r²SCAN predicts that Bi1 Nb1 O6 Sr2 in Amm2 has a cell parameter a of 7.740 Å, a lattice constant b of 6.126 Å, a c lattice constant of 9.722 Å, a mass density of 4.130 g/cm³ and an average nearest-neighbour interatomic distance of 2.027 Å.
PBE gives Ni1 Pt2 Si4 Ti1 in Pm (+2.25% uniaxial strain along [010]) a cell parameter a of 5.469 Å, a lattice constant b of 3.588 Å, a c lattice constant of 6.074 Å, a mass density of 8.486 g/cm³, an average nearest-neighbour interatomic distance of 2.430 Å and a shortest bond length from Pt to its first coordination sphere of 2.426 Å.
LDA gives a two-dimensional (2D) nanosheet of Mn1 P1 Te3 a cell parameter a of 6.580 Å, an average nearest-neighbour interatomic distance of 2.483 Å, a height difference Δz between the highest and lowest atoms of 3.078 Å, a shortest bond length from Mn to its first coordination sphere of 2.564 Å and a largest Mn–ligand distance in the first coordination shell of 2.564 Å.
PBE predicts that HfMoTiN3 in Imm2 (+2% biaxial strain in the (001) plane) has a cell parameter a of 3.143 Å, a lattice constant b of 4.457 Å, a c lattice constant of 9.238 Å, a mass density of 9.349 g/cm³, an average nearest-neighbour interatomic distance of 2.167 Å and a shortest bond length from Mo to its first coordination sphere of 2.178 Å.
PBEsol predicts that ZnSnN2 in P-6m2 has a cell parameter a of 3.630 Å, a c lattice constant of 4.487 Å, a mass density of 6.877 g/cm³, an average nearest-neighbour interatomic distance of 2.096 Å, a shortest bond length from Zn to its first coordination sphere of 2.096 Å and a largest Zn–ligand distance in the first coordination shell of 2.243 Å.
PBE+D3(BJ) gives Ga4 S1 Se2 Te1 in P3m1 a cell parameter a of 3.810 Å, a c lattice constant of 15.95 Å, a mass density of 4.939 g/cm³ and an average nearest-neighbour interatomic distance of 2.467 Å.
r²SCAN gives Cs1 Hg1 Se3 Y1 in Cmcm (+2% biaxial strain in the (001) plane) a cell parameter a of 4.358 Å, a lattice constant b of 16.47 Å, a c lattice constant of 11.06 Å, a mass density of 5.514 g/cm³, an average nearest-neighbour interatomic distance of 2.875 Å and a shortest bond length from Hg to its first coordination sphere of 2.598 Å. As measured, Cs1 Hg1 Se3 Y1 (Cmcm) has a = 4.223, b = 15.839, c = 10.997 Å (153 K, diffraction, on the paper's own axes). As measured, unstrained Cs1 Hg1 Se3 Y1 (orthorhombic, Cmcm) has a density of 5.954 g/cm³ (calculated from X-ray cell).
PBE+D3(BJ) predicts that pyrite-type IrTe2 has a cell parameter a of 6.466 Å, a mass density of 10.99 g/cm³, an average nearest-neighbour interatomic distance of 2.666 Å and a minimum Ir–neighbor distance d_min of 2.666 Å. When IrTe2 (Pa-3) is measured, a = 6.432 Å (powder). When IrTe2 (P-3m1) is measured, the density is 10.3 g/cm³ (X-ray density).
PBEsol gives HfZrWMo3 in R3m (+3% biaxial strain in the (0001) plane) a cell parameter a of 5.467 Å, a c lattice constant of 12.72 Å, a mass density of 11.22 g/cm³, an average nearest-neighbour interatomic distance of 2.788 Å, a shortest bond length from Hf to its first coordination sphere of 3.078 Å and a largest Hf–ligand distance in the first coordination shell of 3.325 Å.
PBEsol predicts that Ga4 Mg1 O8 Zn1 in F-43m has a cell parameter a of 8.354 Å, a mass density of 5.657 g/cm³ and an average nearest-neighbour interatomic distance of 1.978 Å.
PBEsol gives As2 O5 in Fdd2 (-2.4% biaxial strain in the (100) plane) a cell parameter a of 8.786 Å, a lattice constant b of 17.32 Å, a c lattice constant of 5.530 Å, a mass density of 3.628 g/cm³, an average nearest-neighbour interatomic distance of 1.681 Å and a shortest bond length from As to its first coordination sphere of 1.624 Å. In the lab, unstrained As2 O5 (phase not stated) shows a density of 4.32 g/cm³ (described as amorphous powder).
PBE gives Ni2 Sb1 Tm5 in I4/mcm a cell parameter a of 7.511 Å and a c lattice constant of 13.22 Å.
PBEsol gives 4H-SiC in P63mc a cell parameter a of 3.080 Å, a c lattice constant of 10.08 Å, a mass density of 3.216 g/cm³, an average nearest-neighbour interatomic distance of 1.886 Å, a shortest bond length from Si to its first coordination sphere of 1.884 Å and a largest Si–ligand distance in the first coordination shell of 1.896 Å. In experiments on it, a = 3.08 Å (4H, may contain about 1 at% Al, X-ray diffraction) and the density is 3.2 g/cm³ (4H).
PBE predicts that Ge4 Ni4 Pr3 in Immm has a cell parameter a of 4.157 Å, a lattice constant b of 4.191 Å and a c lattice constant of 23.99 Å.
PBEsol gives ordered Sn1.5Ge1.5N4 in R3 a cell parameter a of 10.06 Å, a c lattice constant of 6.249 Å, a mass density of 6.239 g/cm³ and an average nearest-neighbour interatomic distance of 1.895 Å.
PBEsol gives InBiS2 in P-6m2 (at 1.5 GPa) a cell parameter a of 3.749 Å, a c lattice constant of 8.753 Å, a mass density of 6.045 g/cm³, an average nearest-neighbour interatomic distance of 2.667 Å, a shortest bond length from Bi to its first coordination sphere of 2.783 Å and a largest Bi–ligand distance in the first coordination shell of 2.783 Å.